β-GeSe2 (P21/c): calculated and measured properties

Density: calculated: r2SCAN+rVV10 4.34 g/cm³; HSE06+D3 4.61 g/cm³; r2SCAN+D4 4.27 g/cm³; optB86b-vdW 4.39 g/cm³ | measured: 4.39 g/cm³ (layered, α-GeS2 type)
Band gap: calculated: HSE06 2.44 eV; HSE06+D3 2.42 eV; HISS 2.81 eV; DD-RSH-CAM with spin-orbit coupling 2.94 eV; an optimally tuned hybrid with spin-orbit coupling 2.96 eV; r2SCAN+D4 1.87 eV; DD-r2SCANH with spin-orbit coupling 2.80 eV; optB86b-vdW 1.37 eV; r2SCAN+rVV10 1.85 eV | measured: 2.5 eV (crystalline); 2.74 eV (at an unstated temperature)
Formation energy: calculated: optB86b-vdW -0.21 eV/atom; r2SCAN+D4 -0.3 eV/atom; HSE06+D3 -0.282 eV/atom; r2SCAN+rVV10 -0.292 eV/atom | measured: -102 kJ/mol, or -0.353 eV per atom (formation enthalpy, by combustion calorimetry in fluorine)